Pt5GaP (P4/mmm): calculated and measured properties

Lattice constant c: calculated: r²SCAN 6.888 Å; GGA-PBEsol 6.848 Å; GGA-PBE 6.941 Å | measured: 6.651 Å (tetragonal); 6.856 Å (tetragonal 1-5-1 layered structure, 300 K, synchrotron powder XRD)
Lattice constant a: calculated: GGA-PBEsol 3.899 Å; r²SCAN 3.913 Å; GGA-PBE 3.945 Å | measured: 3.9 Å (tetragonal 1-5-1 layered structure, 300 K, synchrotron powder XRD); 3.897 Å (tetragonal)